Simulation summary

ordered Ge₀.₅Si₀.₅C in R3m, rhombohedral, +1.6% biaxial strain in the (0001) plane by PET-MAD-S 1.6 (machine-learned potential) => V/N 11.8 Å^3/atom
alpha-beryllium sulphate, -1.2% biaxial strain in the (001) plane by PET-MAD-S 1.6 (machine-learned potential) => V/N 11.4 Å^3/atom [measured: unstrained BeSO4 (I-4): volume 11.59 Å³/atom (diffraction)]
Ti₂NbB₆ in R3̄m, rhombohedral by PET-OMAD-S (machine-learned potential) => V/N 8.6 Å^3/atom
fcc iridium by DFT-r2SCAN => V/N 14.2 Å^3/atom [measured: volume 14.15 Å³/atom (diffraction)]
Ti2CN in R-3m by PET-OMat-S (machine-learned potential) => V/N 9.9 Å^3/atom
NaAlSi in P4/nmm, at 6 GPa by DFT-PBEsol => V/N 18.3 Å^3/atom [measured: NaAlSi (P4/nmm) at ambient pressure: volume 21.03 Å³/atom (diffraction)]
hcp zirconium by DFT-PBE => V/N 23.7 Å^3/atom [measured: volume 23.28 Å³/atom (diffraction)]
B2 AuZn in Pm3̄m, cubic by rev-vdW-DF2 => V/N 15.8 Å^3/atom [measured: volume 15.48 Å³/atom (diffraction)]
ZnSiN2 in R3m, -1.5% biaxial strain in the (0001) plane by PBE+D3(BJ) => V/N 10.3 Å^3/atom
ordered Mg₀.₅Zn₀.₅Te in P4̄m2, tetragonal, +1% biaxial strain in the (001) plane by PBE+D3 => V/N 31.5 Å^3/atom
zinc-blende ZnS in F4̄3m, cubic by Stillinger-Weber (force field) => V/N 19.7 Å^3/atom [measured: volume 19.84 Å³/atom (diffraction)]
RbLiS in P4/nmm, tetragonal by DFT-PBEsol => V/N 22.9 Å^3/atom [measured: volume 23.67 Å³/atom (diffraction)]
cubic boron arsenide by PET-OMAD-S (machine-learned potential) => V/N 13.6 Å^3/atom [measured: volume 13.63 Å³/atom (diffraction)]
B₂NP in Cm, monoclinic, +0.75% uniaxial strain along [010] by PET-OMat-S+D3(BJ) (machine-learned potential) => V/N 9.5 Å^3/atom
antiperovskite Ca₃NBi in Pm3̄m, cubic by PET-OMAD-S (machine-learned potential) => V/N 22.7 Å^3/atom [measured: volume 23.36 Å³/atom (diffraction)]
barium metal (Ba) in Im3̄m, cubic by DFT-PBEsol => V/N 58.1 Å^3/atom [measured: volume 62.50 Å³/atom (5 K, diffraction)]
Y₂InN₃ in P3̄m1, trigonal by PET-OMat-S (machine-learned potential) => V/N 14.1 Å^3/atom
PdAuInSb in P3m1, trigonal by DFT-r2SCAN => V/N 21.4 Å^3/atom
NiCu2Al in F-43m by DFT-PBEsol => V/N 11.6 Å^3/atom
NiCu2Pt in F-43m by DFT-PBEsol => V/N 12.2 Å^3/atom
tetragonal lanthanum dicarbide by PET-OMat-S (machine-learned potential) => V/N 17.1 Å^3/atom [measured: volume 16.95 Å³/atom (diffraction)]
Nb₂CP MAX phase by DFT-r2SCAN => V/N 13.7 Å^3/atom
B11 ZrAg, +2.4% uniaxial strain along [110] by MEAM (force field) => V/N 20.2 Å^3/atom [measured: unstrained ZrAg (P4/nmm): volume 19.85 Å³/atom (diffraction)]
Hf₂Ge in I4/mcm, tetragonal, -2.4% biaxial strain in the (001) plane by DFT-PBEsol => V/N 18.2 Å^3/atom